formula & symmetry & case & theory & remark & bulk modulus K [GPa] & experiment \\
\hline
bcc elemental iron & Im-3m & - & DFT (PBE) & - & 200 & bulk modulus = 160 GPa (approximate value) \\
trigonal Al2C4Ti3W3 & P-3m1 & - & PET-OMat-S (machine-learned potential) & - & 200 & - \\
rock-salt scandium(III) nitride & Fm-3m & - & DFT (r2SCAN) & - & 215 & bulk modulus = 221 GPa (powder, synchrotron XRD in a diamond anvil cell to 53.9 GPa) \\
spinel zinc gallium oxide & Fd-3m & - & DFT (r2SCAN) & - & 198 & bulk modulus = 233 GPa (spinel) \\
cubic CSi7 & P-43m & - & DFT (r2SCAN) & - & 113 & - \\
luzonite-type Ga3InN4 & - & - & GFN1-xTB (tight binding) & - & 93 & - \\
trigonal CSi3 & P3m1 & - & DFT (PBE) & - & 108 & - \\
KLi2AsO4 & I-42m & - & DFT (PBEsol) & - & 57 & - \\
rutile titanium(IV) oxide & - & - & DFT (PBEsol) & - & 227 & bulk modulus = 222 GPa (rutile, isothermal, K' fixed at 4, high-pressure compression) \\
monoclinic CdMgO3Zn & Cm & - & MACE-MPA-0 (machine-learned potential) & - & 103 & - \\
trigonal Bi2CaMg2 & P-3m1 & - & PBE+D3(BJ) & - & 40 & bulk modulus = 37 GPa (synchrotron XRD in a diamond anvil cell) \\
Ga2TeSe & R3m & - & PET-OMat-S+D3(BJ) (machine-learned potential) & - & 28 & - \\
tetragonal Bi2In5P3 & I-4m2 & - & SevenNet-0 (machine-learned potential) & doubtful: it relaxed to a cell whose proportions differ from the given one's by over 8% & 41 & - \\
GaAlAsSb & Pmm2 & - & DFT (PBE) & - & 53 & - \\
Ga5P2As2Sb & R3m & - & SevenNet-0 (machine-learned potential) & - & 58 & - \\
trigonal AsGaInN & P3m1 & - & MACE-MPA-0 (machine-learned potential) & - & 72 & - \\
cubic BaO3Ta & Pm-3m & - & DFT (PBE) & - & 178 & - \\
trigonal Mo2SSe3 & P-3m1 & - & GFN1-xTB (tight binding) & doubtful: it relaxed to a cell whose proportions differ from the given one's by over 8% & 45 & - \\
rhombohedral HgY & R-3m & - & DFT (LDA) & - & 71 & - \\
trigonal NbS3SeW & P3m1 & - & GFN1-xTB (tight binding) & - & 54 & - \\
MnNiF4 & Cmmm & - & MACE-MPA-0 (machine-learned potential) & - & 103 & - \\
trigonal AlAsIn2P2 & P3m1 & keeping the In2GaP2As lattice & DFT (PBEsol) & - & 68 & - \\
rhombohedral GaH12In3 & R-3m & - & DFT (LDA) & - & 29 & - \\
monoclinic AlGa3In4N8 & Pm & - & PET-OMAD-S (machine-learned potential) & - & 153 & - \\
wurtzite gallium monophosphide & P63mc & - & DFT (LDA) & - & 86 & GaP (F-43m): bulk modulus = 89.3 GPa \\
orthorhombic C2CrMo & Pmm2 & - & SevenNet-l3i5 (machine-learned potential) & - & 401 & - \\
rhombohedral Cu4Mg4S5Se3 & R3m & - & PET-OMat-S (machine-learned potential) & - & 59 & - \\
rock-salt ScP & Fm-3m & - & DFT (PBEsol) & - & 104 & - \\
trigonal Ge3S2Se & P-3m1 & - & DFT (r2SCAN) & - & 66 & - \\
cinnabar cadmium(II) telluride & P3121 & keeping the HgTe lattice & DFT (PBEsol) & - & 35 & unstrained CdTe (zincblende, F-43m): bulk modulus = 42 GPa \\
2H-tungsten(IV) sulfide & P63/mmc & - & rev-vdW-DF2 & - & 60 & bulk modulus = 61 GPa \\
B2 titanium nickelide & - & - & PET-OMat-S (machine-learned potential) & - & 154 & bulk modulus = 140 GPa (B2) \\